First-principles data

TiSnPt2S2Se6 (space group No. 8); DFT (LDA) (remark: doubtful: it includes the strain energy of another functional's geometry); formation energy per atom: -0.6 eV/atom
BeNi (space group No. 221); vdW-DF-cx; D(E) averaged from about 0.2 eV below to about 0.2 eV above E_F: 0.467 states/eV per atom; average electron speed at the Fermi level: 4.580 10⁵ m/s
(010)-oriented Cd2ZnTe3 surface (space group No. 44), 13.5 Å film; PET-MAD-S 1.6+D3(BJ) (machine-learned potential); γ_surf: 0.4 J m-2
hübnerite (MnWO4); MACE-MPA-0 (machine-learned potential); volume per atom: 12 Å³/atom [measured: volume 11.53 Å³/atom (diffraction)]
Pb2ZrSnO6 (space group No. 25); MACE-MPA-0 (machine-learned potential); volume per atom: 15 Å³/atom
TiMo3Al3 (space group R3); optB88-vdW; D(E) averaged from about 0.4 eV below to about 0.4 eV above E_F: 0.793 states/eV per atom
alpha-GeSe, ultrathin sheet, 1 layer; rev-vdW-DF2; ionization potential: 4.7 eV [measured: GeSe (orthorhombic (GeS-type, Pnma)): ionisation energy 5.47 eV (photoemission)]
heazlewoodite (Ni3S2), (0001) facet, 9.3 Å film; PET-OMat-S (machine-learned potential); γ_surf: 1.1 J m-2
Zr4SeS7, ultrathin sheet; DFT (PBEsol); electron affinity: 5.4 eV
(11-20)-oriented HgZnS2 surface (space group No. 156), 7.9 Å film; RPBE; electron affinity: 4.1 eV
ferroelectric LiTaO3 (space group R3c), (11-20) surface, 5.2 Å film; PBE0@PBE; computed band gap E_g: 6.3 eV [measured: bulk LiTaO3 (R3c): band gap 4.7 eV]
(100)-oriented HfGeO4 surface (space group No. 119), 5.7 Å film; DFT (PBE); computed smallest direct gap: 2.700 eV
TaSiCSn (space group Pmm2), Al substituting for Ta, 25% Al; DFT (PBEsol); D(E) averaged from about 0.4 eV below to about 0.4 eV above E_F: 0.409 states/eV per atom
BaSr2PbO (space group No. 123); DFT (r2SCAN); formation energy per atom: -1.6 eV/atom
(001)-oriented S-phase MgCuAl2 surface, 10.6 Å film; DFT (LDA); computed band gap E_g: 0.0 eV
rock-salt SrS (space group Fm-3m), (001) surface, 8.9 Å film; HSEsol; computed band gap E_g: 3.4 eV [measured: bulk SrS (Fm-3m): band gap 4.1 eV]